First-principles data

When In5GaAs6 in P-4m2, tetragonal (under an applied pressure of 1 GPa) is calculated with PBEsol0, the theoretical lowest direct bandgap is 1.158 eV.
When a nanosheet of W2Se3Te is calculated with r2SCAN, the theoretical lowest direct bandgap is 1.634 eV.
Measurements on GaAl3N4 (alloy, P63mc) find a band gap of 5.2 eV (film, doped, 295 K, photoluminescence). When GaAl3N4 in P3m1, trigonal is calculated with vdW-DF-cx, the theoretical lowest direct bandgap is 3.293 eV.
When Al4Te2SeS in P3m1, trigonal is calculated with PBE+D3(BJ), the theoretical lowest direct bandgap is 1.202 eV.